Calculated properties

1. FeNi₃PdPt₃ in P4̄m2, no. 115: GGA-PBE density ρ 14.21 g/cm^3, average nearest-neighbor distance 2.601 Å, a-axis length 3.784 Å, lattice parameter c 7.536 Å, average distance from the Pd site to its 12 nearest neighbors 2.736 Å
2. Ge₂Si in I4̄m2, no. 119, (001) in-plane biaxial strain of -1%: GGA-PBEsol volume 22 Å3/atom
3. Ba₂O₆RuTi in P4/mmm, no. 123: GGA-PBE formation enthalpy -2.4 eV per atom
4. HfZrCSe in R3m: GGA-PBEsol volume 16 Å3/atom
5. C in P43212: Tersoff (force field) polycrystalline transverse sound velocity 8.255 km/s, elastic-constant Debye temperature T_D 1501 K [experimental value: C (cubic, Fd-3m): transverse speed of sound 12.304 km/s (0 K); C (diamond, Fd-3m): Debye temperature 2230 K (limit as T approaches 0 K)]
6. CdF₃GeH₃ in Pmmm, no. 47, in the CdSnH₃F₃ lattice: GGA-PBE near-Fermi-level density of states (DOS, window half-width ≈ 0.2 eV) 0.117 states/eV per atom
7. VNbO4 in Cm: GGA-PBEsol near-Fermi-level density of states (DOS, window half-width ≈ 0.4 eV) 0.317 states/eV per atom, degree of spin polarisation around E_F 52.32 %, maximum local spin moment 1.570 μ_B
8. LiGaSe2 in P-6m2: LDA near-Fermi-level density of states (DOS, window half-width ≈ 0.2 eV) 0.476 states/eV per atom
9. LaY5Ta2O14 in C2/m: GGA-PBEsol formation enthalpy -3.5 eV per atom
10. R-Nb₂O₅, uniaxial strain ∥ [010]: +1%: GGA-PBEsol elastic strain energy 0.949 meV per atom, σ (uniaxial, tension positive) 2.270 GPa
11. wurtzite InN in P6₃mc, no. 186: GGA-PBE density ρ 6.647 g/cm^3, average nearest-neighbor distance 2.184 Å, a-axis length 3.583 Å, lattice parameter c 5.791 Å, average distance from the N site to its 4 nearest neighbors 2.187 Å [experimental value: density 6.8 g/cm³ (298 K), a = 3.53 Å (300 K)]
12. BiSbSe2Te in R3m, -1.5% biaxial strain in the (0001) plane: HSE theoretical energy gap 0.7 eV [experimental value: unstrained BiSbSe2Te (alloy, R-3m): band gap 0.26 eV (5 K, onset of infrared transmittance)]